First-principles data

Sc4MnRu5 in P4/mmm, No. 123 was studied in r²SCAN, where its maximum integrated spin magnetization within an atomic sphere equals 3.39 Bohr magnetons. CaMn2I6 in P-31m was studied in r2SCAN+U+rVV10, where its maximum integrated spin magnetization within an atomic sphere equals 4.64 Bohr magnetons. LiSr2PuO6 in P21/c, No. 14 was studied in r2SCAN+U, where its maximum integrated spin magnetization within an atomic sphere equals 1.23 Bohr magnetons, its avg. spin splitting (VBM − 1 eV to VBM) equals 0.017 eV, its average spin splitting within 1 eV above the conduction band minimum equals 0.003 eV and its ΔE (lowest non-altermagnetic order minus lowest altermagnetic order) equals 0.0 meV per magnetic atom. SrCo2Cl6 in C2/c, No. 15 was studied in r2SCAN+U+rVV10, where its maximum integrated spin magnetization within an atomic sphere equals 2.57 Bohr magnetons and its ΔE (lowest non-altermagnetic order minus lowest altermagnetic order) equals -0.7 meV per magnetic atom. Zr3(AsO4)4(O2)2 in P-1, No. 2 was studied in r²SCAN, where its maximum integrated spin magnetization within an atomic sphere equals 0.64 Bohr magnetons. hcp Eu in P63/mmc was studied in r²SCAN, where its maximum integrated spin magnetization within an atomic sphere equals 7.36 Bohr magnetons. When Eu (bcc, Im-3m) is measured, the ordered moment is 5.9 μB (for Eu, neutron diffraction). MnRhAs in P4/nmm, No. 129 was studied in r²SCAN, where its maximum integrated spin magnetization within an atomic sphere equals 2.93 Bohr magnetons. As measured, MnRhAs (P-62m) has an ordered moment of 3.55 μB (for Mn, roughly, at 6 K, by neutron diffraction). IrP2O7 in P-1 was studied in r²SCAN, where its maximum integrated spin magnetization within an atomic sphere equals 0.46 Bohr magnetons. Within r²SCAN, Pu2Zn17 in R-3m, No. 166 is found to have a maximum integrated spin magnetization within an atomic sphere of 5.03 Bohr magnetons. CoCl3F4 in P-1, No. 2 was studied in r2SCAN+U+rVV10, where its maximum integrated spin magnetization within an atomic sphere equals 3.04 Bohr magnetons. Within r²SCAN, Cr5RuRh6 in Immm, No. 71 is found to have a maximum integrated spin magnetization within an atomic sphere of 2.88 Bohr magnetons. chromium trifluoride (CrF3) in Pnma, No. 62 was studied in r2SCAN+U, where its maximum integrated spin magnetization within an atomic sphere equals 2.39 Bohr magnetons, its avg. spin splitting (VBM − 1 eV to VBM) equals 0.011 eV, its average spin splitting within 1 eV above the conduction band minimum equals 0.004 eV and its ΔE (lowest non-altermagnetic order minus lowest altermagnetic order) equals 1.6 meV per magnetic atom. In the lab, CrF3 (R-3c) shows an ordered moment of 3 μB (for Cr, 4.2 K). Within r²SCAN, PdHfF6 in P-31c is found to have a maximum integrated spin magnetization within an atomic sphere of 1.47 Bohr magnetons. Na2LiMn(CO3)(PO4) in P21/m, No. 11 was studied in r2SCAN+U, where its maximum integrated spin magnetization within an atomic sphere equals 4.19 Bohr magnetons. CsUOBr4 in C2/m, No. 12 was studied in r2SCAN+rVV10, where its maximum integrated spin magnetization within an atomic sphere equals 0.95 Bohr magnetons. Within r²SCAN, Nb2MnAl3 in P63/mmc, No. 194 is found to have a maximum integrated spin magnetization within an atomic sphere of 3.18 Bohr magnetons and a ΔE (lowest non-altermagnetic order minus lowest altermagnetic order) of -35 meV per magnetic atom.